Sn2SbAs [P4/mmm]
functional: SCAN
remark: doubtful: it includes the strain energy of another functional's geometry
ΔE_mix vs. Fm-3m SnAs and Fm-3m SnSb: 41.47 meV per atom

CsCdBr3 (cesium cadmium tribromide) [P6_3/mmc]
functional: LDA
volume per atom: 31.8 Å³ per atom
experimental value: CsCdBr3 (P63mc): volume = 34.87 Å³/atom (293 K, diffraction)

Si2N2O (disilicon dinitride oxide) [Cmc2_1]
functional: PET-OMat-S (machine-learned potential)
mean κ_lat (T = 300 K): 70.66 W m-1 K-1
isotropic average of the lattice thermal conductivity tensor at 300 K in the absence of isotopic disorder: 71.72 W m-1 K-1

wurtzite BP [P63mc], +0.8% biaxial strain in the (11-20) plane
functional: PBE0@PBE
calculated E_gap: 2.29 eV
experimental value: unstrained BP (F-43m): band gap = 2.0 eV (300 K)

WGeTi [I4mm]
functional: r2SCAN
remark: without LO-TO splitting
maximum zone-center phonon frequency (no LO-TO splitting): 292 cm⁻¹

zinc-blende ZnSe [F-43m], +2% uniaxial strain along [111], other dimensions held
functional: HSE06@PBE
calculated E_gap: 2.25 eV
experimental value: unstrained ZnSe (F-43m): band gap = 2.67 eV (300 K, direct)

tetragonal diplatinum silicide, -1.5% isotropic strain within the (001) plane
functional: r2SCAN
remark: without LO-TO splitting
maximum zone-center phonon frequency (no LO-TO splitting): 345 cm⁻¹

SnSiO4 [Cmmm]
functional: GW (G0W0@PBE)
calculated E_gap: 4.14 eV